* trigonal Ga3Al3P2As4 (space group P3m1): GFN1-xTB (tight binding) V/N 22 Å3/atom
* monoclinic Hf5S6Se2Te2 (space group Cm), uniaxial [100] strain of -1%: optB88-vdW computed band gap E_g 0.0 eV
* tetragonal Fe3Co3Mg2C2 (space group P4mm), uniaxial [110] strain of +1%: PBEsol density of states within about 0.2 eV of the Fermi energy 0.729 states/eV per atom, spin polarisation in the vicinity of the Fermi level -68.68 %, largest on-site spin moment 1.433 μ_B, E(ε) − E(0) 0.920 meV per atom, stress along the uniaxial loading direction (positive for tension) 2.660 GPa
* rhombohedral AgBiO3 (space group R-3), uniaxial [0001] strain of +1.2%: r²SCAN V/N 15 Å3/atom [experiment: unstrained AgBiO3 (R-3): volume = 14.81 Å³/atom (diffraction)]
* rhombohedral CsBiF6 (space group R-3), biaxially strained by -1% in the (0001) plane: PBE (remark: without LO-TO splitting) highest-frequency Γ mode without LO–TO splitting 513 cm^-1
* monoclinic Co2Ni5Al7 (space group P2/m): LDA density of states within about 0.4 eV of the Fermi energy 0.494 states/eV per atom
* zinc-blende BP (space group F-43m): PBEsol+D3 B_0 163 GPa [experiment: bulk modulus = 173 GPa]
* cubic Ba2TiSnO6 (space group Fm-3m), biaxially strained by +1.6% in the (001) plane: PBE0 computed band gap E_g 5.1 eV
* orthorhombic Ba2ZnBi2 (space group Ibam): MACE-MPA-0 (machine-learned potential) V/N 39 Å3/atom [experiment: volume = 36.96 Å³/atom (200 K, diffraction)]
* Pb2ZrTiO6 (space group Pmm2), +2% uniaxial strain along [001], other dimensions held: PBE (remark: doubtful) electron effective mass m* 1.21 m_0
* SnC (space group P3m1): PBE density 6.636 g/cm3, average nearest-neighbor distance 2.197 Å, a 3.588 Å, lattice parameter c 14.66 Å, mean Sn-site bond distance (CN = 4) 2.198 Å
* InGa6As7 (space group R3m), -0.8% biaxial strain in the (11-20) plane: PBEsol lattice parameter c 68.94 Å, density 5.409 g/cm3, average nearest-neighbor distance 2.447 Å, shortest As–neighbor distance in the first coordination shell 2.425 Å, longest center-to-vertex distance in the As coordination polyhedron 2.611 Å, out-of-plane strain ε_⊥ for the (11-20) orientation 0.456 %
* B2 ScAg (space group Pm-3m): LDA density of states within about 0.2 eV of the Fermi energy 0.856 states/eV per atom, Fermi velocity averaged over the Fermi surface 4.339 10⁵ m/s, G_VRH 35.27 GPa, VRH-averaged elastic modulus E 94.91 GPa, elastic stiffness coefficient c11 129.6 GPa, elastic stiffness coefficient c12 88.88 GPa
* MnZnTiO4 (space group Imma), +0.75% uniaxial strain along [001]: LDA density of states within about 0.4 eV of the Fermi energy 0.313 states/eV per atom, spin polarisation in the vicinity of the Fermi level 43.28 %, largest on-site spin moment 4.459 μ_B
* ZnSnTe2 (space group P-6m2): rev-vdW-DF2 a 4.304 Å, lattice parameter c 18.51 Å, density 4.914 g/cm3, average nearest-neighbor distance 2.762 Å
* orthorhombic In2Ga2SeTe3 (space group Fmm2), shear strain of +5.4% between the [010] and [100] directions: PBE E(ε) − E(0) 3.730 meV per atom, stress in shear 0.748 GPa